Within PBEsol, B2 ScAl (-1.5% biaxial strain parallel to (001), zero out-of-plane strain) is found to have a ⟨d<sub>NN</sub>⟩ of 2.867 Å, a shortest Sc nearest-neighbour distance of 2.867 Å and a longest center-to-vertex distance in the Sc coordination polyhedron of 2.867 Å.
orthorhombic VMo<sub>3</sub>Ge<sub>4</sub>Si<sub>4</sub> [Imm2] was studied in PBE, where its DOS near E<sub>F</sub> (about ±0.4 eV) equals 0.298 states/eV per atom.
In the lab, GeS (Pnma) shows a band gap of 1.59 eV (single crystal, room-temperature absorption). orthorhombic germanium monosulfide [Pnma] was studied in rev-vdW-DF2, where its computed band gap equals 1.09 eV.
Within MACE-MPA-0 (machine-learned potential), tetragonal Ca<sub>2</sub>PbSnO<sub>6</sub> [P4/mmm] is found to have an elastic constant C<sub>44</sub> of 49.05 GPa.
Within PBE, HfTaCSn [P3m1] is found to have a DOS near E<sub>F</sub> (about ±0.2 eV) of 0.642 states/eV per atom.
A two-dimensional crystal of boron antimonide was studied in RPBE, where its computed min. direct gap equals 0.344 eV.
Li2HfO3 [C2/c] was studied in PBEsol, where its computed min. direct gap equals 4.406 eV.
Within r2SCAN+rVV10+SOC, hexagonal zirconium carbide [P6<sub>3</sub>/mmc] is found to have a N(E<sub>F</sub>) of 0.150 states/eV per atom.